Simulation summary

Calculations on ordered Sc0.5In0.5N in Pmmn with BLYP yield an effective mass of electrons of 0.90 mₑ.
With DFT-PBEsol, we obtain for L12 MnNi3 in Pm-3m (-2% uniaxial strain along [001]) an atomic volume of 10.7 A^3/atom. Experimentally, unstrained MnNi3 (Pm-3m) has a volume of 11.60 Å³/atom (diffraction).
With DFT (r2SCAN), we obtain for Sr3PbO4 in Pm-3m a hole effective mass (harmonic mean over directions) of 0.186 mₑ.
Calculations on RbCuS in I4/mmm with DFT (r2SCAN) yield a hole effective mass (harmonic mean over directions) of 1.593 mₑ.